DFT results

GeSiO4 (Cmmm)
functional: PET-MAD-S 1.6+D3(BJ) (machine-learned potential)
volume: 8.5 Å³/atom

rock-salt ZrC (Fm-3m)
functional: SevenNet-0 (machine-learned potential)
volume: 13.2 Å³/atom
lab value: volume = 12.98 Å³/atom (298 K, diffraction)

L12 Ga3Sc (Pm-3m)
functional: DFT (PBEsol)
volume: 16.6 Å³/atom
lab value: volume = 17.17 Å³/atom (diffraction)

ZnHgCdSe3 (P3m1)
functional: r2SCAN meta-GGA
volume: 27.0 Å³/atom